DFT results

ScTaO$_{4}$ in P$\bar{4}$m2; PBEsol; V/N: 10.3 Å³ per atom
WReO$_{6}$ in P4/mmm; PBEsol; V/N: 13.6 Å³ per atom
In$_{2}$Sb$_{2}$SeTe$_{5}$ in R3m; PBE+D3(BJ); V/N: 30.0 Å³ per atom
θ-TaN in P$\bar{6}$m2, -1.5% biaxial strain parallel to (0001); SevenNet-0 (machine-learned potential); V/N: 10.7 Å³ per atom; vs observed: unstrained TaN (P-6m2): volume 10.78 Å³/atom (diffraction)
VW2MoSi8 in P2/m, +1% biaxial strain in the (010) plane; r²SCAN; V/N: 13.4 Å³ per atom
PtS$_{2}$ in P$\bar{3}$m1, +1.6% biaxial strain parallel to (0001); PBE+D3(BJ); V/N: 17.4 Å³ per atom; vs observed: unstrained PtS2 (P-3m1): volume 18.26 Å³/atom (diffraction)
ScHf3Al12 in P4mm, -1% uniaxial strain along [001]; SevenNet-l3i5 (machine-learned potential); V/N: 17.2 Å³ per atom
TaCr$_{7}$Co$_{4}$As$_{12}$ in Pm; PBE; V/N: 15.0 Å³ per atom
TaW$_{2}$Mo$_{3}$ in Pm, -0.75% uniaxial strain parallel to [100]; PET-MAD-S 1.6 (machine-learned potential); V/N: 16.1 Å³ per atom
Al$_{4}$NSb$_{3}$ in Amm2; LDA; V/N: 22.7 Å³ per atom
CuIn$_{2}$ in Fm$\bar{3}$m; PBEsol; V/N: 20.5 Å³ per atom
MnPS$_{3}$ in C2/m, -1.5% biaxial strain parallel to (001); rev-vdW-DF2; V/N: 19.5 Å³ per atom